DFT results

crystal; space group; method; result; experimental value
Si: the Si(001) surface with 1 Cl, 1 P and 4 H added, structure f99172; -; r2SCAN; energy referenced to the starting point -1.20 eV; -
YInF₆; Amm2; r2SCAN+rVV10; conduction-band effective mass 0.63 m₀; -
YCCl; C2/m; r2SCAN+rVV10; sliding barrier ΔE_slide 0.99 meV Å⁻²; -
Zr₂ReRh(111) slab; Fm-3m; r2SCAN+rVV10; E_vac − E_F 3.61 eV; -
α-titanium aluminium carbide 312; -; PBEsol; heat of formation -0.83 eV/atom; -
ZnSc2Al2O7; R3m; r2SCAN; "calculated density 4.19 g/cm3; E_compound − E_competing phases 61 meV/atom; cohesion energy 6.29 eV/atom"; -
Ti₂BBr₂; R-3m; rev-vdW-DF2; heat of formation -1.04 eV/atom; -
LiGe₂N₃; Cmc2₁; DD-RSH-CAM with spin-orbit coupling; calculated band gap 5.07 eV; band gap = 3.9 eV (powder, diffuse reflectance)